First-principles data

PBEsol run on RuRh (space group C2/m, monoclinic), (001) face, 12.3 Å film finished: density of states within about 0.2 eV of the Fermi level = 1.337 states/eV per atom
vdW-DF run on LuReNiAl (space group F-43m), (110) surface, 4.4 Å film finished: density of states within about 0.2 eV of the Fermi level = 0.895 states/eV per atom
r2SCAN run on ordered NiGe₀.₅Si₀.₅ (space group P2₁, monoclinic), (100) face, 9.2 Å film finished: density of states within about 0.2 eV of the Fermi level = 0.344 states/eV per atom
PBEsol run on MgAl₂ (space group P-3m1, trigonal), (0001) face, 14.3 Å film finished: density of states within about 0.2 eV of the Fermi level = 0.402 states/eV per atom
r2SCAN+rVV10 run on LaCu₂Si₂ (space group I4/mmm, tetragonal), (100) face, 4.1 Å film finished: density of states within about 0.2 eV of the Fermi level = 0.359 states/eV per atom
PBEsol run on AgCuNiSn (space group F-43m), (110) surface, 4.4 Å film (remark: doubtful) finished: density of states within about 0.2 eV of the Fermi level = 0.691 states/eV per atom
PBE run on CuAl (space group P4/mmm, tetragonal), (110) face, 4.1 Å film finished: density of states within about 0.2 eV of the Fermi level = 0.410 states/eV per atom
PBEsol run on Ta₂MoSi₆ (space group C222, orthorhombic), (001) face, 19.6 Å film finished: density of states within about 0.2 eV of the Fermi level = 0.497 states/eV per atom
PBE run on AgAs₂ (space group Pnnm, orthorhombic) finished: density of states within about 0.2 eV of the Fermi level = 0.254 states/eV per atom
PBE run on Co₂B (dicobalt boride) (space group I4/mcm, tetragonal) finished: density of states within about 0.2 eV of the Fermi level = 0.964 states/eV per atom, spin polarisation near the Fermi level = -48.68 %, largest spin moment on one atom = 1.096 μB; vs experiment: ordered moment = 0.81 μB (single crystal, for Co, magnetometry)
PBE run on Cd (space group Fm-3m), (001) surface, 9.0 Å film (remark: doubtful) finished: density of states within about 0.2 eV of the Fermi level = 0.377 states/eV per atom
r2SCAN run on ZrTiInN (space group P-6m2), (11-20) surface, 4.8 Å film finished: density of states within about 0.2 eV of the Fermi level = 0.481 states/eV per atom
PW91 run on Ru₂Ir, (0001)-oriented film, about 13 Å thick ({111} on the underlying cubic axes), with Co for the outermost Ru finished: density of states within about 0.2 eV of the Fermi level = 1.267 states/eV per atom, spin polarisation near the Fermi level = -34.45 %, largest spin moment on one atom = 1.771 μB
PBE run on ZrTaCN (space group P3m1, trigonal), (11-20) face, 6.3 Å film finished: density of states within about 0.2 eV of the Fermi level = 0.480 states/eV per atom
r2SCAN run on TiMoGe2 (space group P-6m2), (010) surface, 9.1 Å film finished: density of states within about 0.2 eV of the Fermi level = 0.804 states/eV per atom
r2SCAN run on TiRuO₄ (space group Cmmm, orthorhombic), (010) face, 10.0 Å film finished: density of states within about 0.2 eV of the Fermi level = 0.261 states/eV per atom, spin polarisation near the Fermi level = -89.81 %, largest spin moment on one atom = 1.175 μB